First-principles data

Hf2 La1 O6 Rb1 (P4/mmm)
functional: RPBE
formation energy: -3.25 eV per atom

ordered Ge$_{0.2}$Si$_{0.8}$C (I-4m2), [110] axis strained uniaxially by -2.4%
functional: DFT-PBEsol
hole mass (harmonic mean over directions): 0.462 m_e
energy relative to the unstrained cell: 5.794 meV/atom
uniaxial stress, positive in tension: -7.103 GPa

In1 Sc1 Te3 (Cc)
functional: DFT-PBE
remark: doubtful
electron effective mass: 0.56 electron masses

B2 CuZr
functional: DFT-PBEsol
lattice constant a: 3.223 Å
density: 7.676 g/cm³
mean distance to the nearest neighbour: 2.791 Å
shortest distance from Zr to its first shell of neighbours: 2.791 Å
longest distance from Zr to its first shell of neighbours: 2.791 Å
lab value: a = 3.262 Å (experimental value quoted from Pearson's handbook); CuZr (amorphous): density = 7.3 g/cm³ (melt-spun metallic glass ribbon)

Sn3 Y1 (Fm-3m), under 1 GPa
functional: DFT-PBEsol
lattice constant a: 7.485 Å
density: 7.049 g/cm³
mean distance to the nearest neighbour: 3.241 Å
shortest distance from Sn to its first shell of neighbours: 3.241 Å
longest distance from Sn to its first shell of neighbours: 3.241 Å
change in volume: -1.606 %

Co (Fm-3m)
functional: DFT-PBE
volume: 10.9 Å³ per atom
lab value: volume = 11.13 Å³/atom (diffraction)

Nb1 W1 (Cmmm)
functional: DFT-PBE
volume: 16.9 Å³ per atom

ordered Na$_{0.75}$Li$_{0.25}$I (P-43m)
functional: vdW-DF
volume: 43.5 Å³ per atom

Hf1 O4 Si1 (Pmma)
functional: DFT-HSE06
calculated band gap: 5.79 eV
lab value: Hf1 O4 Si1 (amorphous): band gap = 6.0 eV

2H-GaAs
functional: Tersoff (force field)
elastic constant C44: 38.26 GPa

Al1 Ga4 Ta1 Ti4 (C2/m), [001] axis strained uniaxially by +1%
functional: DFT-PBE
density of states within about 0.2 eV of the Fermi level: 0.671 states/eV per atom
energy relative to the unstrained cell: 0.601 meV/atom
uniaxial stress, positive in tension: 1.486 GPa

V2SeTe (C2/m)
functional: DFT-PBEsol
calculated band gap: 0.00 eV

Pb4 Se5 Sn1 (I4/mmm)
functional: LAK
calculated smallest direct gap: 0.387 eV

N1 Sc1 (P-6m2)
functional: DFT-r2SCAN
remark: doubtful: it includes the strain energy of another functional's geometry
energy relative to the P63/mmc structure: 428.7 meV/atom

orthorhombic perovskite NaZnF$_3$, (001)-plane biaxial strain: +3%, cell clamped out of plane
functional: HSE06@PBE
calculated smallest direct gap: 6.169 eV

Ge1 N2 O1 Si1 (P2$_1$), under biaxial strain of -0.75% in the (100) plane
functional: DFT-PBE
energy relative to the unstrained cell: 1.331 meV/atom
mean in-plane stress, positive in tension: -1.692 GPa